First-principles data

With r2SCAN, we obtain for the Cu$_2$MgSiSeS$_3$ (001) surface in Cm an E$_{surf}$ of 0.41 J/m^2.

With r²SCAN+rVV10, we obtain for TiSnO$_4$ in P$\bar{4}$2$_1$m a magnetic moment per atom of 0.00 Bohr magnetons per atom.

Calculations on cesium tellurate in Pnma with r²SCAN+rVV10 yield a ρ of 4.73 g/cm^3, an energy relative to competing phases of -93 meV per atom and an E$_{coh}$ of 3.79 eV atom⁻¹.

Calculations on Pd$_3$B in Pnma with r2SCAN yield a modulus of rigidity of 56 GPa and a Young's modulus of elasticity of 153 GPa.

Calculations on C$_2$H$_4$B$_2$O$_2$ in C2/c with G0W0 from r²SCAN yield a theoretical lowest direct G₀W₀ quasiparticle gap including SOC of 6.76 eV and a theoretical offset of the smallest direct gap above the band gap in G0W0 with SOC of 0.00 eV.

With r²SCAN, against HSE06's band edges, we obtain for a K interstitial defect in Sr$_2$La$_2$O$_5$ in Cmce a position of the defect's donor level below E$_{CBM}$ of 0.29 eV and a deepest defect level measured from the nearest band edge of 0.29 eV.

Calculations on La$_2$SnSb in Cmcm with r²SCAN+rVV10 yield a mean atomic volume of 33.5 Å³ per atom.

Calculations on Sm3Fe2Ge7 in Cmmm with r2SCAN yield an E$_f$ of -0.51 eV atom⁻¹.

Calculations on Th$_7$Co$_3$ in P6$_3$mc with r2SCAN yield a magnetic moment per atom of 0.00 Bohr magnetons per atom.

Calculations on Sc2Pd5Ge3 in Cmc21 with r2SCAN yield a magnetic moment per atom of 0.00 Bohr magnetons per atom.

Calculations on PbZr$_4$Se$_8$ in R$\bar{3}$m with r²SCAN+rVV10 yield an E$_f$ of -1.41 eV atom⁻¹.

With r2SCAN, we obtain for Sc$_4$V$_{23}$PdGe$_{24}$ in C2 an E$_f$ of -0.45 eV atom⁻¹.

With r2SCAN, we obtain for MnWO4 in P2/c a mean atomic volume of 11.4 Å³ per atom. As measured, it has a volume of 11.58 Å³/atom (diffraction).

With DD-r²SCANH with spin-orbit coupling, we obtain for MgZnSe2 in P-4m2 a minimum direct energy gap less the fundamental gap with the dielectric-dependent hybrid DD-r²SCANH of 0.00 eV.

With r2SCAN, we obtain for Cu$_4$AuZn in P2$_1$/m an E$_f$ of -0.07 eV atom⁻¹.

With r²SCAN+rVV10, we obtain for Sn15TaTe16 in R3m a highest magnetic moment on any atom of 1.63 μ_B, a saturation magnetisation μ_0M_s of 0.03 T, an abs(P(E$_F$)) of 67 % and an energy advantage of parallel spin alignment over the best alternative arrangement of 5 meV per magnetic atom.

Calculations on the Zr$_4$SiC$_2$ (0001) surface in P6$_3$/mmc with RPBE yield a RPBE E$_{ads}$(NH$_3$, molecular) of -0.63 eV.

Calculations on Sc$_5$Ga$_3$ in I4/mcm with r²SCAN+rVV10 (remark: the magnetic order is undecided) yield a highest magnetic moment on any atom of 0.08 μ_B, a saturation magnetisation μ_0M_s of 0.05 T, an abs(P(E$_F$)) of 1 % and an energy advantage of parallel spin alignment over the best alternative arrangement of 1.3 meV per magnetic atom.

With r2SCAN, we obtain for the V$_8$N (310) surface in P4$_2$/mnm a work function Φ of 4.15 eV.

Calculations on CuHg$_2$InSe$_4$ in I$\bar{4}$2m with r²SCAN+rVV10 yield a ρ of 7.01 g/cm^3, an energy relative to competing phases of 11 meV per atom and an E$_{coh}$ of 2.77 eV atom⁻¹.

With r2SCAN, we obtain for the LaMg$_8$Al$_4$ (321) surface in I4/mmm an E$_{surf}$ of 0.89 J/m^2.

Calculations on the Ta$_3$Ru$_4$Cu (111) surface in Pmmm with r2SCAN yield a work function Φ of 4.41 eV.

Calculations on Mg$_3$Ga$_2$S$_6$ in R3 with HSE06 yield a theoretical VBM–CBM gap of 3.21 eV.

With HSE06 with spin-orbit coupling where it matters, at 300 K, we obtain for chalcopyrite CuGaS2 in I-42d a density of states effective mass of holes calculated with the HSE06 hybrid functional of 0.88 mₑ.